First-principles data

formula; symmetry; case; experiment; functional; remark; result
fluorite-type cobalt disilicide; Fm-3m; (001) biaxial strain, ε = -2%; unstrained CoSi2 (Fm-3m): volume = 12.87 Å³/atom (diffraction); LDA; -; mean atomic volume 12.1 Å3/atom
monoclinic Cs4K2Mn2O5; C2/m; -; -; PBE+U; -; net magnetic moment μ 0.00 μB/atom
K3Cr2Co2O8; Pmmn; -; -; r²SCAN; -; largest single-site spin moment (m_max) 2.730 μ_B
trigonal CsAg3O2; P-3m1; -; -; PBE; -; mean atomic volume 27.4 Å3/atom
6H-SiC; P63mc; +1.6% biaxial strain in the (0001) plane, other dimensions held; unstrained SiC (6H, P63mc): electron mass = 0.69 m_e; mBJ; -; average electron effective mass 0.52 m0
VCrN2; Pmm2; on the lattice of NbCrN2; -; PBE; -; "density of states N(E) averaged over approximately EF ± 0.2 eV 0.498 states/eV per atom; average Fermi velocity 2.404 10⁵ m/s; degree of spin polarisation around EF 5.90 %; largest single-site spin moment (m_max) 0.637 μ_B"
rhombohedral RbBe2BO3F2; R32; -; -; AM05; -; average electron effective mass 0.55 m0
tetragonal BaPbO2; P4/mmm; -; -; PBEsol+D3(BJ); -; formation energy per atom -1.84 eV atom⁻¹
MoSe2; -; sheet, +1% biaxial strain in its plane; -; GFN1-xTB (tight binding); -; "ΔE vs. the undeformed cell 1.918 meV per atom; average in-plane stress σ2D (+ tensile, − compressive) 0.924 N/m"
monoclinic TiMo2SnTe8; C2/m; -; -; PBEsol; -; mean atomic volume 27.7 Å3/atom
orthorhombic CuCoPtNi; Pmmm; -; -; PBEsol; -; mean atomic volume 11.9 Å3/atom
tetragonal InAlP2; P-4m2; (001) biaxial strain, ε = -0.8%; -; GFN1-xTB (tight binding); -; lowest zone-centre optic mode frequency (negative when imaginary) 65.10 cm⁻¹
HfSnS4; P-3m1; +2.4% biaxial strain in the (0001) plane, other dimensions held; -; LDA; -; "ΔE vs. the undeformed cell 12.22 meV per atom; ⟨σ∥⟩ (tension positive) 3.853 GPa"
wurtzite indium arsenide; -; -; InAs (F-43m): volume = 27.79 Å³/atom (diffraction); RPBE; -; mean atomic volume 30.6 Å3/atom
monoclinic GaAl2B3N6; Cm; -; -; PBE+D3(BJ); doubtful; average electron effective mass 0.61 m0
SnSi3; P-4m2; -; -; PBE; -; lowest zone-centre optic mode frequency (negative when imaginary) 97.94 cm⁻¹
orthorhombic AgBr (silver bromide); Cmcm; -; "AgBr (Fm-3m): hole mass = 0.79 m_e (single crystal, polaron mass; one of two values from band anisotropy, cyclotron resonance)"; GLLB-SC; -; mh* (harmonic average over directions) 0.794 m0
orthorhombic HfSn3O8; Pmmm; (010) plane strained biaxially by +4.5%, remaining dimensions unchanged; -; PBEsol; -; lowest zone-centre optic mode frequency (negative when imaginary) 62.91 cm⁻¹
monoclinic BaPbHf2O6; Cm; -; -; PBEsol; doubtful: it relaxed to a cell whose proportions differ from the given one's by over 8%; calculated smallest valence-to-conduction band gap at the same k-point 3.873 eV
cubic perovskite lead zirconate; -; -; -; HSE06@PBE; -; calculated band gap Eg 3.50 eV
Ru5PdGe2Si; Amm2; -; -; r²SCAN; -; density of states N(E) averaged over approximately EF ± 0.2 eV 0.743 states/eV per atom
rhombohedral Mo3Cr3Sn2; R32; -; -; PBE; doubtful: it includes the strain energy of another functional's geometry; formation energy per atom 0.19 eV atom⁻¹
orthorhombic Sr2WO5; Pnma; (001) plane strained biaxially by +3%, remaining dimensions unchanged; -; MACE-MPA-0 (machine-learned potential); -; "ΔE vs. the undeformed cell 14.20 meV per atom; ⟨σ∥⟩ (tension positive) 4.846 GPa"
monoclinic WReTe4; Pm; -; -; PBE+rVV10L; -; density of states N(E) averaged over approximately EF ± 0.4 eV 0.398 states/eV per atom